Simulation summary

Crystal; Space group; System; Functional; Calculated smallest direct gap [eV]; expt.
RbBS2; -; (11-20)-oriented film, t ≈ 8 Å, outermost Rb atoms replaced with K; sX-LDA; 3.482; -
BaYCuSe3; P2_1/m; (010) facet, d_slab = 8.2 Å; HSE06; 2.616; -
AgZnGaSe3; Cm; (010) facet, d_slab = 10.0 Å; N12-SX; 2.312; -
BeZnSe2; Pmc2_1; (010) facet, d_slab = 6.6 Å; r²SCAN+D3(BJ); 3.088; -
Hg2Zn3S2Te3; Imm2; (010) facet, d_slab = 6.4 Å; HSE06; 1.233; -
ilmenite-type zinc tin trioxide; R-3; (10-11) facet, d_slab = 4.4 Å; vdW-DF-C09; 1.780; bulk ZnSnO3 (R-3): optical gap = 3.7 eV (at an unstated temperature, by optical absorption)
BiAs3S6; P2_1/m; ultrathin sheet, 2 monolayers; optB86b-vdW; 0.909; -
CdZn2S2Se; R3m; (11-20) facet, d_slab = 3.9 Å; GW (G0W0@PBEsol); 4.732; -
ordered Cd0.5Zn0.5S; Pmn2_1; (110) facet, d_slab = 13.7 Å; HSE06; 2.770; -
HgIn4P4S; R3m; -; HSE06; 1.126; -
GaAl3P2Sb2; Cm; -; HISS; 1.742; -
CsGaBiH; P3m1; (11-20) facet, d_slab = 13.6 Å; HSE06; 1.568; -
BeZn3Se4; I-42m; -; HSE06; 2.968; -
germanium monophosphide; R3m; ultrathin sheet, 3 monolayers; r²SCAN+D3(BJ); 1.824; bulk GeP (C2/m): band gap = 0.9 eV
ordered W0.5Mo0.5Te2; Cmm2; -; HSE06; 1.443; -
Li4OBr2; I4/mmm; (100) surface, 7.8 Å film; HSE12s; 5.474; -
ZrTi2Se6; C2/m; sheet, 1 layer; HSE06+D3(BJ); 0.603; -
ordered Mg0.5Zn0.5S; I-42d; (110) facet, d_slab = 7.8 Å; HISS; 4.556; -
InAl2BAs4; R3m; (11-20) surface, 7.9 Å film; HSE06; 1.772; -
ZnGeO3; Pnma; (100) surface, 5.1 Å film; HSE12s; 3.632; -
α-lithium iridate; -; -; r2SCAN; 0.491; band gap = 0.34 eV (optical conductivity onset)
In2AlN3; I-4m2; (100) facet, d_slab = 8.4 Å; HSE06; 1.573; -
Fr2Zn2Te3; C2/m; -; HSE12s; 1.381; -
MgSnPAs; Cc; (010) facet, d_slab = 4.2 Å; GW (G0W0@PBEsol); 2.831; -